α-RbN3 (space group I4/mcm, No. 140), substitutional K impurity at the Rb site, 1 in 8; DFT-r2SCAN; substitution energy 0.01 eV
AlCuGaHf (space group No. 47), substitutional Au impurity at the Ga site (AuGa), 1 out of 8; DFT-r2SCAN; lattice constant a 3.937 Å; b lattice parameter 3.971 Å; lattice constant c 4.045 Å; ⟨d<sub>NN</sub>⟩ (dopant site, 12-fold coordination) 2.822 Å; relative change in volume per atom 0.764 %
Bi2O2BrI, sheet; DFT-PBEsol (remark: doubtful); valence band maximum below the vacuum level 6.44 eV
MgGaSnN3 (space group Cc), neutral Ga-on-Sn antisite, 36-atom cell, from the pure elements; DFT-PBEsol; E<sub>f</sub> 0.64 eV
MnO<sub>6</sub>SrTe (space group No. 149), (11-20) slab, 10.2 Å thick film; HSE12; net spin moment 0.33 Bohr magnetons per atom
Ge<sub>5</sub>Sn (space group No. 1), neutral vacant Ge site (VGe) (site 9 of 10), calculated in a cell of 36 atoms; DFT-PBEsol; N(E) within ~0.4 eV of E<sub>F</sub> 0.201 states/eV per atom
Cs<sub>2</sub>MgSnTe<sub>4</sub> (space group No. 121), (100) slab, 13.6 Å thick film; DFT-PBEsol; surface energy 0.18 J/m^2
Cu<sub>2</sub>MgSe<sub>4</sub>Sn (space group No. 31); MGGAC; theoretical largest gap near E<sub>F</sub> 0.778 eV; theoretical HOMO-LUMO energy gap ΔE<sub>HL</sub> 0.730 eV
Au<sub>2</sub>GaZr (space group No. 225); DFT-r2SCAN; formation energy -0.47 eV atom⁻¹
La<sub>2</sub>PdRh<sub>2</sub> (space group No. 127), (101) slab, 6.9 Å thick film; r²SCAN+SOC (remark: doubtful: it includes the strain energy of another functional's geometry); surface energy 1.01 J/m^2
LuO<sub>4</sub>P (space group No. 88), (001) slab, 8.2 Å thick film; WC; theoretical minimum vertical band gap 5.025 eV; vs measured: bulk LuO4P (I41/amd): optical gap = 8.6 eV (host exciton creation energy)
CoCu<sub>8</sub> (space group No. 139), (001) slab, 7.1 Å thick film; DFT-PBEsol (remark: doubtful); surface energy 1.94 J/m^2
Y2Pt2Pd4B (space group I4/mmm), neutral Pd vacancy, 36-atom cell; HISS; N(E) within ~0.4 eV of E<sub>F</sub> 0.263 states/eV per atom
B<sub>4</sub>ReU (space group No. 65), (010) slab, 9.3 Å thick film; LDA+SOC; N(E) within ~0.2 eV of E<sub>F</sub> 0.835 states/eV per atom
Ba<sub>4</sub>CaZn (space group No. 123); DFT-r2SCAN; C33 17.39 GPa; C44 7.69 GPa; VRH Poisson's ratio 0.255; polycrystalline longitudinal elastic wave velocity v<sub>l</sub> 2.440 km/s; polycrystalline shear wave velocity 1.399 km/s; θ<sub>D</sub> from the mean sound velocity 124.9 K
HgO<sub>3</sub>Zn<sub>2</sub> (space group No. 43), (010) slab, 10.2 Å thick film; DFT-r2SCAN; surface energy 0.66 J/m^2